Calculated properties

With HSE06, we obtain for B$_{7}$AsO$_{12}$ in P2$_{1}$/c, monoclinic a calculated bandgap of 6.97 eV.

Calculations on MnPt$_{3}$Se$_{7}$ in P$\bar{3}$, trigonal with HSE06 yield a calculated bandgap of 0.62 eV.

Calculations on anatase hafnium dioxide in I4$_{1}$/amd, tetragonal with HSE06 yield a calculated bandgap of 6.13 eV. As measured, HfO2 (amorphous) has a band gap of 5.7 eV (electron energy loss spectroscopy).

Calculations on TaCoNi$_{2}$ in Cmcm, orthorhombic with r2SCAN yield a calculated bandgap of 0.00 eV.

With HSE06, we obtain for K$_{12}$Hg$_{2}$AsTe$_{5}$ in R$\bar{3}$m, rhombohedral a calculated bandgap of 1.77 eV.

With HSE06+D3, we obtain for Bi$_{2}$SeS$_{2}$ in R$\bar{3}$m, rhombohedral a calculated bandgap of 1.23 eV.

Calculations on Ni$_{5}$PdBe$_{4}$Zn$_{3}$ in I4mm, tetragonal with r2SCAN yield a calculated bandgap of 0.00 eV.

Calculations on ordered Mg$_{0.2}$Zn$_{0.8}$O in Pna2$_{1}$, orthorhombic with HSE06 yield a calculated bandgap of 3.03 eV. When Mg0.2Zn0.8O (wurtzite, P63mc) is measured, the band gap is 3.58 eV (film, 300 K, UV-Vis transmittance and reflectance).